Task: estimate the DFT-r2SCAN result for Mg2RuPtCu4 (I4/mmm).
Answer: formation energy from the elements -0.13 eV atom⁻¹

Q: What does PET-MAD-S 1.6 (machine-learned potential) give for monoclinic VWGe$_{4}$ (C2/m)?
A: The maximum zone-centre vibrational frequency of the computational cell is 299.1 cm-1.

Task: estimate the DFT-r2SCAN result for tetragonal Na$_{2}$YGaS$_{4}$ (I$\bar{4}$) (remark: doubtful: two programs disagree under PBEsol).
Answer: unit cell dimension c 10.17 Å

Task: estimate the DFT-HSE06 result for Ti3NiRh2 (P4/mmm).
Answer: lowest q = 0 optical phonon frequency ν$_{opt}$ (minus sign if imaginary) -112.1 cm-1

Q: What does MACE-MPA-0 (machine-learned potential) give for tetragonal BeOsPb (I4mm)?
A: The C44 is 29.42 GPa, the ν$_{VRH}$ is 0.296, the polycrystalline longitudinal sound velocity is 3.591 km s⁻¹, the transverse wave speed c$_{T}$ in a polycrystalline solid is 1.933 km s⁻¹ and the elastic Debye temperature θ$_{D}$ is 252.5 K.

Task: estimate the DFT-HSE06 result for monoclinic Cs$_{2}$Zn$_{2}$SnTe$_{4}$ (C2/m) (remark: without LO-TO splitting).
Answer: highest Γ-point phonon frequency 193 cm-1

Q: What does HISS give for Heusler ZrRu$_{2}$Sn ((001) biaxial strain, ε = +1%)?
A: The energy difference ΔE with respect to the unstrained lattice is 4.615 meV per atom and the average in-plane normal stress (+ tensile, − compressive) is 4.476 GPa.

Q: What does DFT-PBEsol give for monoclinic Rb$_{2}$ZrF$_{4}$Cl$_{2}$ (C2/m)?
A: The total (electronic + ionic) dielectric constant is 7.8.

Q: What does r2SCAN+D4 give for orthorhombic GaS (Pnnm) (+2% strain applied along the [100] axis)?
A: The volume is 22.3 Å³/atom.
Measurements on unstrained GaS (P63/mmc) find a volume of 21.57 Å³/atom (diffraction).

Q: What does DFT-PBEsol give for triclinic Cu$_{2}$TlAlSeS$_{3}$ (P1)?
A: The isotropic shear modulus μ (Hill approximation) is 26.50 GPa, the polycrystalline Young's modulus (Hill) is 70.95 GPa, the maximum zone-centre vibrational frequency of the computational cell is 406.1 cm-1, the E$_{mix}$ (ref. Cu$_{2}$TlAlSe$_{4}$ and Cu$_{2}$TlAlS$_{4}$, both I$\bar{4}$) is 2.230 meV per atom, the ν$_{VRH}$ is 0.339 and the polycrystalline longitudinal sound velocity is 4.493 km s⁻¹.

Q: What does DFT-HSE06 give for rhombohedral In$_{3}$Al$_{2}$As$_{5}$ (R3m)?
A: The volume is 26.2 Å³/atom.

Task: estimate the MACE-MPA-0 (machine-learned potential) result for monoclinic Sr$_{5}$CdO$_{6}$ (C2/m).
Answer: lowest q = 0 optical phonon frequency ν$_{opt}$ (minus sign if imaginary) 76.28 cm-1

Q: What does AM05 give for orthorhombic CaSn$_{2}$ (Cmcm) (remark: doubtful)?
A: The average DOS within approximately ±0.2 eV of the Fermi level is 0.606 states/eV per atom.

Task: estimate the LDA+U result for tetragonal Mg$_{2}$CdZnTe$_{4}$ (P$\bar{4}$m2) ((110) biaxial strain, ε = +1%).
Answer: volume 31.3 Å³/atom

Q: What does SG4 give for tetragonal FrGaO$_{2}$ (I$\bar{4}$2d) ((001) biaxial strain, ε = -2.4%)?
A: The direction-averaged optical dielectric constant is 3.838, the zero-frequency electronic refractive index (directional average) is 1.959 and the optical birefringence (extraordinary minus ordinary) is -0.003.

Q: What does BEEF-vdW give for trigonal Ta$_{2}$Mo (P$\bar{3}$m1)?
A: The bulk elastic modulus is 214 GPa.

Task: estimate the BEEF-vdW result for L12 TiAl$_{3}$.
Answer: average DOS within approximately ±0.2 eV of the Fermi level 0.600 states/eV per atom and average band velocity magnitude at E$_{F}$ 5.060 10⁵ m/s

Q: What does MN12-SX give for rhombohedral Ba$_{3}$P$_{2}$O$_{8}$ (R$\bar{3}$m)?
A: The calculated direct gap E$_{g}$,dir is 7.107 eV.

Task: estimate the r2SCAN+D3(BJ) result for orthorhombic In$_{4}$NAs$_{3}$ (Amm2).
Answer: average DOS within approximately ±0.2 eV of the Fermi level 0.127 states/eV per atom

Task: estimate the PBEsol+D3(BJ) result for tetragonal CaZnF$_{4}$ (I4$_{1}$/a).
Answer: formation energy from the elements -3.14 eV atom⁻¹

Task: estimate the AFQMC result for wurtzite BeO.
Answer: cohesive energy 6.196 eV atom⁻¹
In the lab, it shows a cohesive energy of 6.12 eV per atom (heats of formation).

Task: estimate the DFT-PBEsol result for Rb2Ag2SeTe (P-6m2) (remark: without LO-TO splitting).
Answer: highest Γ-point phonon frequency 164 cm-1

Q: What does vdW-DF-C09 give for orthorhombic TiPdAg$_{2}$ (Pmmn) (remark: doubtful: it includes the strain energy of another functional's geometry)?
A: The formation energy from the elements is -0.22 eV atom⁻¹.

Q: What does SevenNet-l3i5 (machine-learned potential) give for Zn2SSe (I41/amd) (at 2 GPa)?
A: The lowest q = 0 optical phonon frequency ν$_{opt}$ (minus sign if imaginary) is -63.47 cm-1.